[BEEF-vdW, with its ensemble's spread] BaSO4 (Pnma): formation energy from the elements = -2.3 eV atom⁻¹ [lab value: formation enthalpy = -1465 kJ/mol, or -2.531 eV/atom (barite, 298 K)]
[HSE06, corrected for spin-orbit coupling] ZrSnS3 (Pnma, #62): formation energy from the elements = -1.2 eV atom⁻¹
[PBEsol] alpha-calcium silicon nitride: formation energy from the elements = -1.4 eV atom⁻¹
[HSE06] red bronze KMo3O9: formation energy from the elements = -2.0 eV atom⁻¹
[vdW-DF2] K3Ta2AsS11 (Cc, #9): formation energy from the elements = -1.0 eV atom⁻¹
[vdW-DF-cx] zincblende beryllium selenide: formation energy from the elements = -0.8 eV atom⁻¹
[BEEF-vdW] Ba2YCu4O8 (Cmmm): formation energy from the elements = -1.7 eV atom⁻¹
[PBEsol] defect chalcopyrite HgGa2S4 (I-4): formation energy from the elements = -0.6 eV atom⁻¹
[B3LYP] B2 RuAl (Pm-3m): formation energy from the elements = -0.9 eV atom⁻¹ [lab value: formation enthalpy = -120 kJ/mol]
[vdW-DF-cx] 2H-stannic sulfide (P-3m1, #164): formation energy from the elements = -0.4 eV atom⁻¹ [lab value: formation enthalpy = -150 kJ/mol (298 K, thermochemical tables)]
[HSEsol] silver orthomolybdate (Fd-3m, #227): formation energy from the elements = -1.2 eV atom⁻¹ [lab value: formation enthalpy = -200.4 kcal/mol]
[optB86b-vdW] tolbachite (copper dichloride): formation energy from the elements = -0.7 eV atom⁻¹ [lab value: formation enthalpy = -220.1 kJ/mol, or -0.7604 eV/atom (298 K)]